Calculated properties

DFT (r2SCAN) predicts that IrSiSr (P4/nmm) has a lattice constant a of 4.102 Å, a lattice constant c of 8.786 Å, a density of 6.919 g/cm³, a mean distance to the nearest neighbour of 2.676 Å and a mean distance from Ir to its 4 nearest neighbours of 2.393 Å. DFT (PBEsol) predicts that the Ga2ScZn2 (100) surface (I4/mmm) (3.9 Å thin film) has a surface energy of 1.3 J/m². DFT (PBEsol) gives Al3Pd2Sc3Si (P-62m) (remark: without LO-TO splitting) a top optical phonon of 333 cm⁻¹. OFR2 gives Y substituting for Sr in SrAuSbSe3 (P21/m) (1 in 4) (remark: doubtful: it includes the strain energy of another functional's geometry) a substitution energy of 0.0 eV. r²SCAN+D3(BJ)-ATM gives neutral antisite sulfur on the platinum sublattice (S_Pt) (next to 6 Se) in Pt2S2Se4Sn (P3m1) (vs. pure elements, 36 atoms/cell) (remark: doubtful: it includes the strain energy of another functional's geometry) a defect formation energy of 2.4 eV. LAK predicts that an iodine-for-selenium substitution (I_Se) (3-fold site) in a sheet of Bi2Sb2Se3Te3 (on 1 of 6 sublattice sites) has a work function of 4.2 eV. DFT (r2SCAN) predicts that Au5Cu4 (I4/mmm) has a density of states within about 0.4 eV of the Fermi level of 0.262 states/eV per atom. PET-MAD-S 1.6 (machine-learned potential) gives CaIr2ScTa (I-4m2) a lowest optical phonon at the zone centre (negative if imaginary) of 92.35 cm⁻¹. r²SCAN+rVV10 predicts that a tin-for-tantalum substitution (Sn_Ta) in AlCo2Ta (Fm-3m) (on 1 of 8 sublattice sites) has a density of states within about 0.4 eV of the Fermi level of 0.220 states/eV per atom, a spin polarisation near the Fermi level of 95.72 %, a net spin moment of the cell of 15 μB and a largest spin moment on one atom of 1.195 μB. optB88-vdW predicts that neutral antisite tantalum on the molybdenum sublattice (Ta_Mo) in MoS3SeTa (P-3m1) (periodic cell with 36 atoms) has a density of states within about 0.4 eV of the Fermi level of 0.426 states/eV per atom. DFT (PBEsol) gives the (10-10) surface of TiMnGaC (P63mc) (10.2 Å film) (remark: doubtful) a largest spin moment on one atom of 2.304 μB. hybrid DFT (HSE06) gives a chlorine-for-oxygen substitution (Cl_O) (next to 2 Zr) in Ba3O9TaZr2 (P-3m1) (on 1 of 18 sublattice sites) (remark: doubtful: it includes the strain energy of another functional's geometry) a substitution energy of 4.5 eV. optB88-vdW gives neutral carbon in an interstitial position (C_i) in ordered W0.375Mo0.625 (Im-3m) (32-atom supercell, W-rich conditions) (remark: doubtful: it includes the strain energy of another functional's geometry) a defect formation energy of 1.9 eV. DFT (PBEsol) gives an antimony-for-lead substitution (Sb_Pb) in a sheet of AtFPb (on 1 of 8 sublattice sites) (remark: doubtful) an electron affinity of 4.4 eV. v2-sregTM gives a sheet of YSiTe3 (P-31m) (1 layer) a mean electron mass of 0.40 electron masses. DFT (PBEsol) gives C5CrMo2NNb3 (Cm) (remark: not the ground state) a mean distance from N to its 6 nearest neighbours of 2.196 Å and a mean distance from C to its 6 nearest neighbours of 2.205 Å. HISS gives the AgCoY4 (100) surface (C2/c) (4.1 Å thin film) (remark: doubtful) a work function of 2.8 eV. When OV (Fm-3m) is measured, the volume is 8.57 Å³/atom (diffraction). DFT (PBEsol) gives OV (R-3m) a volume of 9 Å³ per atom. PET-OMat-S (machine-learned potential) gives Be7Cu8Fe (Cmmm) (middle pair) an interaction energy of the pair (negative for attraction) of -0.103 eV. In the lab, undoped SrNbNO2 (phase not stated) shows a band gap of 1.8 eV. r²SCAN+SOC predicts that Ba substituting for Sr in SrNbNO2 (P4mm) (1 in 8) has a theoretical widest gap near the Fermi level of 1.985 eV and a theoretical gap between filled and empty levels of 1.985 eV. DFT (r2SCAN) predicts that a neutral vacancy on the tellurium sublattice (V_Te) (site 6 of 8) in a sheet of PdTe8TiZr2 (periodic cell with 36 atoms) has a height between the outermost atoms of 3.797 Å, a mean outward shift of the defect site's first shell of neighbours of 0.391 Å and a largest shift of a host atom of 0.406 Å. r²SCAN+rVV10 gives the Ni2Rh7 (10-10) surface (P-31m) (7.9 Å thin film) a density of states within about 0.2 eV of the Fermi level of 1.379 states/eV per atom, a spin polarisation near the Fermi level of 0.27 % and a largest spin moment on one atom of 1.049 μB. DFT (r2SCAN) gives Ga2Si2Sr (P-3m1) a theoretical band gap of 0.0 eV. DFT (r2SCAN) gives a scandium-for-titanium substitution (Sc_Ti) (site 2 of 2) in C2InPTi4 (P-6m2) (on 1 of 16 sublattice sites) a density of states within about 0.4 eV of the Fermi level of 0.467 states/eV per atom. PET-OMat-S (machine-learned potential) predicts that ZrPt2Si2 (P4/nmm) has an energy of formation of -0.9 eV per atom. DFT-LDA gives the CaGeLi2 (110) surface (Fm-3m) (9.3 Å thin film) a density of states within about 0.2 eV of the Fermi level of 0.068 states/eV per atom. SevenNet-l3i5 (machine-learned potential) predicts that Nb2ScSi2 (P4/mbm) has a bulk modulus of 132 GPa. HISS predicts that the Ga2PtZr2 (100) surface (P4/mbm) (6.5 Å thin film) has a density of states within about 0.2 eV of the Fermi level of 0.571 states/eV per atom. hybrid DFT (HSE06) gives the (001) surface of YSeO3F (P21/c) (3.5 Å film) a theoretical smallest direct gap of 6.436 eV. optPBE-vdW predicts that the C3GeSi3Sn (010) surface (Amm2) (17.2 Å thin film) (remark: doubtful) has a density of states within about 0.2 eV of the Fermi level of 0.221 states/eV per atom. r²SCAN+SOC predicts that a hafnium-for-titanium substitution (Hf_Ti) in CoMoTi2 (Fm-3m) (on 1 of 16 sublattice sites) has a substitution energy of 0.3 eV. DFT (PBEsol) predicts that the Ba2MgSr8 (100) surface (C2/m) (8.3 Å thin film) has a density of states within about 0.2 eV of the Fermi level of 1.477 states/eV per atom.